Computed values

Experiment gives SrZrSi2O7 (P21/c) a volume of 13.28 Å³/atom (295 K, diffraction).
Q: What does rigid-ion Morse (force field) give for SrZrSi$_{2}$O$_{7}$ [C2]?
A: The V/N is 13.1 Å^3/atom.

Q: What does DFT-PBEsol give for BaZn$_{2}$Sn$_{3}$ [P6/mmm]?
A: The ρλ product along [001] is 9.964 10⁻¹⁶ Ω m², the Poisson's ratio (Voigt–Reuss–Hill average) is 0.381, the v$_{L}$ (polycrystal) is 3.084 km s⁻¹, the transverse wave speed c$_{T}$ in a polycrystalline solid is 1.351 km s⁻¹ and the Debye temperature from elastic wave velocities is 153.5 K.

Task: estimate the DFT-r2SCAN result for SrSiF$_{6}$ [Fm$\bar{3}$m].
Answer: V/N 17.2 Å^3/atom

Q: What does DFT-PBEsol give for MgSeO [P2$_{1}$3] (remark: doubtful: two programs disagree under PBEsol)?
A: The alloy formation enthalpy from the Pa$\bar{3}$ parent compounds MgO$_{2}$ and MgSe$_{2}$ is -16.77 meV per atom.

Q: What does DFT-PBEsol give for BaTiP2S8 [P-3] (+4.5% biaxial strain in the (0001) plane) (remark: doubtful)?
A: The static ε$_{r}$ is 33.8.

Q: What does DFT-PBEsol give for ScInAlN$_{3}$ [P3m1]?
A: The static ε$_{r}$ is 33.8.

Q: What does DFT-PBEsol give for half-Heusler ZrIrSb?
A: The bulk elastic modulus is 165 GPa.

Task: estimate the DFT-PBEsol result for WMo$_{2}$Ta [P4/mmm].
Answer: V/N 15.9 Å^3/atom

Q: What does PBEsol+D4 give for KIBr$_{2}$ [R$\bar{3}$m]?
A: The electron band mass is 0.69 m_0.

Task: estimate the DFT-PBEsol result for BaYTe2F [P4/mmm] (remark: doubtful).
Answer: orientationally averaged electronic relative permittivity ε$_{r}$,∞ 7.485, isotropic average of the lattice thermal conductivity tensor at 300 K 2.766 W/mK, basal-plane (⊥ c) lattice thermal conductivity at T = 300 K 2.176 W/mK, c-axis κ$_{lat}$ at 300 K 3.946 W/mK, lattice thermal conductivity (κ$_{xx}$ + κ$_{yy}$ + κ$_{zz}$)/3 at 300 K with one isotope per element 2.775 W/mK and orientationally averaged refractive index in the long-wavelength limit 2.736

Q: What does DFT-PBEsol give for Zn$_{3}$Al$_{2}$O$_{6}$ [R3m]?
A: The electron band mass is 0.28 m_0.

Q: What does vdW-DF2 give for HfIrSn [F$\bar{4}$3m] (remark: without LO-TO splitting)?
A: The highest phonon wavenumber at q = 0 (without LO–TO splitting) is 134 cm⁻¹.

Q: What does DFT-PBEsol give for V$_{4}$S$_{3}$O$_{3}$ [C2]?
A: The heat of formation is -1.43 eV/atom.

Task: estimate the HSE06+D3 result for ZrSe$_{2}$Br$_{2}$ [C2/m].
Answer: length of lattice vector a 6.784 Å, length of lattice vector b 12.43 Å, length of lattice vector c 7.223 Å, ρ$_{calc}$ 4.781 g/cm3, nearest-neighbor distance averaged over all atoms 2.553 Å and angle between the a and c axes of the conventional cell 111.1 degrees

Task: estimate the BEEF-vdW result for HfS [I4$_{1}$md] (-2% biaxial strain parallel to (001)).
Answer: energy difference ΔE with respect to the unstrained lattice 13.89 meV per atom and mean biaxial stress (tension positive) -6.503 GPa

Q: What does DFT-r2SCAN give for BaZnGe [P6$_{3}$/mmc] (+2.4% equibiaxial strain in (0001), other strain components zero)?
A: The D(E) averaged from about 0.2 eV below to about 0.2 eV above E$_{F}$ is 0.152 states/eV per atom, the energy difference ΔE with respect to the unstrained lattice is 10.72 meV per atom and the mean biaxial stress (tension positive) is 2.504 GPa.